First-principles data

Calculations on MoNaSO (space group R3m) (ε_biax = +2% in the (0001) plane) with r²SCAN yield a unit-cell parameter a of 3.163 Å, a lattice parameter c of 19.36 Å, a density ρ of 4.959 g cm⁻³, an average nearest-neighbor distance of 2.293 Å, a shortest Mo nearest-neighbour distance of 2.243 Å and a largest Mo–ligand distance in the first coordination shell of 2.388 Å.

Calculations on AlIn2ScO6 (space group Cm) (ε_biax = -1% in the (010) plane) with LDA yield a unit-cell parameter a of 11.36 Å, a cell length b of 3.130 Å, a lattice parameter c of 6.547 Å, a density ρ of 5.863 g cm⁻³, an average nearest-neighbor distance of 1.952 Å and a shortest Sc nearest-neighbour distance of 1.910 Å.

With GGA-PBE, we obtain for ZnCd2S2Se (space group Imm2) (ε_biax = -0.8% in the (010) plane) a unit-cell parameter a of 4.079 Å, a cell length b of 4.176 Å, a lattice parameter c of 17.59 Å, a density ρ of 4.805 g cm⁻³, an average nearest-neighbor distance of 2.490 Å and a shortest Se nearest-neighbour distance of 2.488 Å.

With rev-vdW-DF2, we obtain for CdGeSb2Te5 (space group P3m1) (ε_biax = +2% in the (0001) plane) a unit-cell parameter a of 4.406 Å, a lattice parameter c of 16.50 Å, a density ρ of 6.384 g cm⁻³, an average nearest-neighbor distance of 3.036 Å, a shortest Cd nearest-neighbour distance of 3.046 Å and a largest Cd–ligand distance in the first coordination shell of 3.056 Å.

Calculations on WMo3Se2Te6 (space group Imm2) with rVV10 yield a unit-cell parameter a of 3.536 Å, a cell length b of 28.18 Å, a lattice parameter c of 6.113 Å, a density ρ of 7.605 g cm⁻³ and an average nearest-neighbor distance of 2.702 Å.

Calculations on orthorhombic sodium chromate(VI) with GGA-PBE (remark: doubtful) yield a unit-cell parameter a of 5.984 Å, a cell length b of 9.362 Å, a lattice parameter c of 7.171 Å, a density ρ of 2.678 g cm⁻³ and an average nearest-neighbor distance of 1.856 Å. In the lab, it shows a = 5.862, b = 9.251, c = 7.145 Å (diffraction, on the paper's own axes) and a density of 2.723 g/cm³ (orthorhombic, 298 K).

Calculations on GaCuAsCl (space group Cc) (+0.75% [010] uniaxial strain) with GGA-PBE yield a unit-cell parameter a of 8.500 Å, a cell length b of 7.959 Å, a lattice parameter c of 7.018 Å, a density ρ of 4.154 g cm⁻³, an average nearest-neighbor distance of 2.347 Å and a shortest Cl nearest-neighbour distance of 2.311 Å.

Calculations on ScAlO3 (space group I4/mcm) with GGA-PBEsol yield a unit-cell parameter a of 5.104 Å, a lattice parameter c of 7.165 Å, a density ρ of 4.267 g cm⁻³, an average nearest-neighbor distance of 1.909 Å, a shortest Al nearest-neighbour distance of 1.791 Å and a largest Al–ligand distance in the first coordination shell of 1.889 Å. As measured, ScAlO3 (perovskite, Pnma) has a density of 4.28 g/cm³.

Calculations on silver(I) tellurite (Ag2TeO3) (space group Pma2) with rev-vdW-DF2 yield a unit-cell parameter a of 10.49 Å, a cell length b of 5.233 Å, a lattice parameter c of 3.262 Å, a density ρ of 7.261 g cm⁻³ and an average nearest-neighbor distance of 2.111 Å.

With LDA, we obtain for InLiO (space group P4/mmm) (-0.8% biaxial strain in the (110) plane) a unit-cell parameter a of 2.932 Å, a lattice parameter c of 4.388 Å, a density ρ of 6.066 g cm⁻³, an average nearest-neighbor distance of 2.102 Å, a shortest Li nearest-neighbour distance of 2.056 Å and a largest Li–ligand distance in the first coordination shell of 2.090 Å.

With GGA-PBE, we obtain for Al2NiCo (space group P4/mmm) a unit-cell parameter a of 2.890 Å, a lattice parameter c of 5.692 Å, a density ρ of 5.993 g cm⁻³ and an average nearest-neighbor distance of 2.483 Å.

Calculations on CuAgCl2 (space group P-4m2) (at 4 GPa) with GGA-PBEsol yield a unit-cell parameter a of 3.516 Å, a lattice parameter c of 6.374 Å, a density ρ of 5.106 g cm⁻³, an average nearest-neighbor distance of 2.310 Å, a shortest Cl nearest-neighbour distance of 2.242 Å and a largest Cl–ligand distance in the first coordination shell of 2.513 Å.

With r²SCAN, we obtain for Ti2ZrBa3O9 (space group Pmm2) a unit-cell parameter a of 4.077 Å, a cell length b of 12.10 Å, a lattice parameter c of 4.160 Å, a density ρ of 6.011 g cm⁻³, an average nearest-neighbor distance of 2.124 Å and a shortest O nearest-neighbour distance of 1.830 Å.

Calculations on TaYBr2Cl6 (space group P1) with PBE+D3(BJ) yield a unit-cell parameter a of 6.332 Å, a cell length b of 6.349 Å, a lattice parameter c of 7.537 Å, a density ρ of 3.637 g cm⁻³, an average nearest-neighbor distance of 2.420 Å and a shortest Br nearest-neighbour distance of 2.530 Å.

With GGA-PBEsol, we obtain for Mg4SSeTe2 (space group P-42m) (-0.5% biaxial strain in the (001) plane) a unit-cell parameter a of 6.099 Å, a lattice parameter c of 6.116 Å, a density ρ of 3.383 g cm⁻³, an average nearest-neighbor distance of 2.571 Å, a shortest Mg nearest-neighbour distance of 2.494 Å and a largest Mg–ligand distance in the first coordination shell of 2.750 Å.

With GGA-PBE, we obtain for Nb3VN4 (space group R-3m) (under 8 GPa pressure) a unit-cell parameter a of 3.051 Å, a lattice parameter c of 29.90 Å, a density ρ of 7.971 g cm⁻³, an average nearest-neighbor distance of 2.146 Å, a shortest V nearest-neighbour distance of 2.087 Å and a largest V–ligand distance in the first coordination shell of 2.087 Å.